Computed values

## L12 Pt3Mn in Pm-3m
SevenNet-0 (machine-learned potential) results
volume: 15.2 Å³/atom
measured: volume 14.80 Å³/atom (diffraction)

## Ag3Co4Ir in P3m1
r²SCAN results
volume: 13.8 Å³/atom

## Al2AsN in Cm
SG4 results
volume: 15.3 Å³/atom

## Co4MoTa5 in P4/mmm
EAM (force field) results
volume: 14.8 Å³/atom

## MgCaBa3 in Cmcm
PET-MAD-S 1.6 (machine-learned potential) results
volume: 50.2 Å³/atom

## Cu2VS4 in P-42m
rev-vdW-DF2 results
volume: 20.3 Å³/atom

## RuCo2Ni3Cu2 in C2/m
r²SCAN results
volume: 11.5 Å³/atom

## K2NH5 in Cm
B3PW91 results
volume: 16.6 Å³/atom

## InBa2O3F in P4/nmm
HSE results
volume: 17.3 Å³/atom

## CuNaRb2F6 in Fm-3m
SevenNet-l3i5 (machine-learned potential) results
volume: 15.5 Å³/atom

## V3Fe2 in P4/mmm
SevenNet-0 (machine-learned potential) results
volume: 12.2 Å³/atom

## TiZr3Te8 in R-3m
rev-vdW-DF2 results
volume: 30.2 Å³/atom

## TaRuRh2 in Cmcm
GGA-PBEsol results
volume: 14.3 Å³/atom

## Sn2BaCs2S4 in C2/m
r²SCAN results
volume: 33.9 Å³/atom

## V3Se2 in I4/mmm
rev-vdW-DF2 results
remark: doubtful: it relaxed to a cell whose proportions differ from the given one's by over 8%
volume: 16.4 Å³/atom

## BiYO2I2 in P4mm
rVV10 results
volume: 24.8 Å³/atom

## Ru2FeCrNb2 in C2/m
GGA-PBEsol results
volume: 14.1 Å³/atom

## FePd2Cu in I4/mmm
EAM (force field) results
volume: 13.4 Å³/atom

## Pd3Au4Fe2 in C2/m
PET-OMat-S (machine-learned potential) results
volume: 15.9 Å³/atom

## GaMnV in I4mm
r²SCAN results
volume: 12.5 Å³/atom

## PdBaS2 in Cmcm
GGA-PBEsol results
volume: 24.9 Å³/atom

## Al10GaInN10As2 in P1
PET-OMat-S (machine-learned potential) results
volume: 12.8 Å³/atom

## PtBiAs in P213
r²SCAN results
volume: 21.8 Å³/atom

## indium monosulfide in I4/mcm
r²SCAN results
volume: 25.6 Å³/atom
measured: InS (Pnnm): volume 23.29 Å³/atom (diffraction)